Computed values

tetragonal AcOBr in #129
functional: HSE06
average volume per atom: 23.4 A^3/atom
observed: volume = 22.62 Å³/atom (diffraction)